Calculations on BeZr (Cmcm) with v2-sregTM yield a density of states within about 0.2 eV of the Fermi level of 1.331 states/eV per atom and a mean Fermi velocity of 2.632 10⁵ m/s.

With DFT-r2SCAN, we obtain for chalcopyrite silver indium telluride (at a pressure of 0.5 GPa) (remark: without LO-TO splitting) a highest zone-center phonon frequency of 167 cm⁻¹. In the lab, AgInTe2 (I-42d) at ambient pressure shows a highest zone-centre phonon of 168 cm⁻¹ (far-infrared reflectivity).

Calculations on Sr5S4Se (C2/m) with DFT-PBEsol yield a lowest optical phonon at the zone centre (negative if imaginary) of 78.40 cm⁻¹, a mean electronic relative permittivity of 4.963, a mean lattice thermal conductivity at 300 K of 6.681 W/(m K), a mean lattice thermal conductivity at 300 K with a single isotope of each element of 6.754 W/(m K) and a long-wavelength refractive index (mean over directions) of 2.228.

With TASK, we obtain for BaAgP (#187) (under uniaxial strain of -4.5% in the [0001] direction) a calculated smallest direct gap of 1.460 eV.

With DD-r2SCANH, we obtain for ScSbO3 (C2/m) a calculated band gap of 3.8 eV.

With DFT-HSE06, we obtain for B2 CoGa (Pm-3m) (remark: without LO-TO splitting) a highest zone-center phonon frequency of 241 cm⁻¹.

Calculations on Li4SrN2 (#141) with PBEsol+D3 yield a volume of 14 Å³ per atom.

Calculations on RbFeSe2 (C2/c) (+1.6% biaxial strain in the (010) plane, other dimensions held) with DFT-HSE06 yield a mean distance to the nearest neighbour of 2.717 Å, a shortest distance from Fe to its first shell of neighbours of 2.390 Å and a longest distance from Fe to its first shell of neighbours of 2.393 Å.

Calculations on YRuGa (#187) with BEEF-vdW (remark: without LO-TO splitting) yield a highest zone-center phonon frequency of 223 cm⁻¹.

With SevenNet-0 (machine-learned potential), we obtain for ScGaAl3As5 (#44) a volume of 24 Å³ per atom.

Calculations on t-lanthanum niobate with DFT-r2SCAN yield a static dielectric constant of 17. Experimentally, LaNbO4 (C2/c) has a static permittivity of 20 (ceramic, at microwave frequency).

With DFT-PBEsol, we obtain for GeSi3 (P-4m2) (remark: doubtful: two programs disagree under PBEsol) a lattice thermal conductivity along the c axis at 300 K of 64.75 W/(m K). When Si0.75Ge0.25 (alloy, amorphous) is measured, the thermal conductivity is 0.76 W/(m K) (film, differential 3-omega).

Calculations on Ca2Ga4Se5S3 (P1) with GLLB-SC yield a calculated band gap of 3.4 eV.

With DFT-HSE06, we obtain for Cs2BaMnBr6 (#164) (cell parameters taken from Cs2SrMnBr6) a largest spin moment on one atom of 4.669 μB.

With SevenNet-0+D3(BJ) (machine-learned potential), we obtain for Sr5N2S2 (#12) a shear modulus (Hill average) of 20.06 GPa, a Young's modulus (Hill average) of 51.92 GPa, a Poisson's ratio (Hill average) of 0.294, a longitudinal speed of sound in a polycrystal of 4.172 km/s, a transverse speed of sound in a polycrystal of 2.254 km/s and an elastic Debye temperature of 256.9 K.

Calculations on MgZnPoTe (#9) with DFT-PBEsol (remark: doubtful) yield a mean electronic relative permittivity of 8.286 and a long-wavelength refractive index (mean over directions) of 2.879.

With DFT-r2SCAN, we obtain for Ca4H6BrCl (#12) (remark: without LO-TO splitting) a highest zone-center phonon frequency of 1159 cm⁻¹.

Calculations on Rb2MgCdAs2 (#115) (cell parameters taken from K2MgCdAs2) with HSEsol yield a calculated smallest direct gap of 1.390 eV.

With SevenNet-l3i5 (machine-learned potential), we obtain for ZrRhAg2 (I4/mmm) a shear modulus (Hill average) of 29.08 GPa, a Young's modulus (Hill average) of 80.91 GPa, an elastic constant C11 of 160.7 GPa, an elastic constant C12 of 147.5 GPa, an elastic constant C13 of 91.27 GPa and an elastic constant C33 of 151.2 GPa.

With DFT-PBEsol, we obtain for YNiAgZn (R3m) an elastic Debye temperature of 265.3 K.

With DFT-HSE06, we obtain for zinc thioaluminate (ZnAl2S4) (#111) a calculated band gap of 4.1 eV. Experiment gives ZnAl2S4 (Fd-3m) a band gap of 3.5 eV (single crystal, 300 K, optical absorption edge).

With DFT-HSE06, we obtain for K4IBrCl2F4 (Amm2) a volume of 25 Å³ per atom.

Calculations on HfAs2O6F2 (#164) with SevenNet-l3i5+D3(BJ) (machine-learned potential) (remark: without LO-TO splitting) yield a highest zone-center phonon frequency of 997 cm⁻¹.

With DFT-r2SCAN, we obtain for VNiSb (F-43m) (at 2.5 GPa) a net magnetic moment of 0.7 μB per atom.

Calculations on Nb3TiCN3 (P4mm) with PET-OMAD-S (machine-learned potential) yield a lowest optical phonon at the zone centre (negative if imaginary) of 110.6 cm⁻¹.

With DFT (LDA), we obtain for HfZrNb2Ge2 (I4mm) a formation energy of -0.7 eV per atom.

Calculations on Eu2Ag6AlGa3 (P-6m2) with DFT-r2SCAN yield a bulk modulus of 73 GPa.

Calculations on Zr2TaRu6Sn3 (#65) with DFT-r2SCAN yield a lowest optical phonon at the zone centre (negative if imaginary) of 64.87 cm⁻¹.

Calculations on ScInN2 (R3m) (-0.5% biaxial strain in the (0001) plane) with DFT-PBEsol yield a volume of 15 Å³ per atom.

Calculations on silica (SiO2) (#9) (under biaxial strain of +0.8% in the (010) plane) with mBEEF yield an energy relative to the unstrained cell of 0.221 meV/atom and a mean in-plane stress, positive in tension of 0.786 GPa.

Calculations on RuCoNi2Si8 (#123) with DFT-HSE06 yield a volume of 13 Å³ per atom.

Calculations on InGa2AlSb4 (#38) with DFT-PBEsol yield an elastic Debye temperature of 236.3 K.